DFT results

| Crystal | Space group | Case | Theory | Remark | Theoretical bandgap energy [eV] | experimental value |
|---|---|---|---|---|---|---|
| ZrSn3S6Se2 | R-3m, rhombohedral | - | GW (G0W0@r2SCAN) | - | 1.4 | - |
| Na3Ag3Sb2 | R-3m, rhombohedral | - | DFT (PBEsol) | doubtful: the gap is so narrow that the bands may be crossed or inverted | 0.1 | - |
| Na2LaScSeS3 | Pm, monoclinic | +1% (010) biaxial strain | r2SCAN50 | - | 5.3 | - |
| InGa2AlAs4 | I-42m, tetragonal | - | OFR2 | - | 0.8 | - |
| MoSiGe | P3212, trigonal | +1.5% biaxial strain parallel to (0001), zero out-of-plane strain | HISS | - | 0.6 | - |
| V2C | R-3m, rhombohedral | lattice fixed to that of Mo2C | r2SCAN meta-GGA | - | 0.0 | unstrained VC0.5 (alloy, orthorhombic, Pbcn): band gap = 0 eV (a metal, no gap) |
| zinc-blende GaSb | F-43m | at 3 GPa | DFT-LDA | - | 0.4 | GaSb (zinc-blende, F-43m) at ambient pressure: band gap = 0.68 eV (direct) |
| Cd2OTe | P3m1, trigonal | P = 1 GPa | r2SCAN meta-GGA | - | 0.0 | - |
| TiAgGa | Amm2 | on the lattice of ScAgGa | WC | - | 0.0 | - |
| MoN2 | P-6m2, hexagonal | P = 2.5 GPa | HSE06 hybrid DFT | - | 1.3 | - |
| Ag2CuPS4 | I-4, tetragonal | - | optB88-vdW | - | 1.1 | - |
| 2H-GaP | - | -1.5% (11-20) biaxial strain | DD-RSH-CAM | - | 1.9 | GaP (wurtzite, P63mc): band gap = 2.13 eV (nanostructure, 4 K) |
| TiCoSi | P4/nmm, tetragonal | P = 5 GPa | PBEsol+DMFT | - | 0.0 | - |
| ZrSnS4 | P2/m, monoclinic | - | HSE06+D3(BJ) | - | 0.6 | - |
| K2CdGeCl6 | R3, rhombohedral | - | HSE06 hybrid DFT | - | 3.1 | - |
| K2MgZnF6 | Fm-3m, cubic | - | PBE0@PBE | - | 9.1 | - |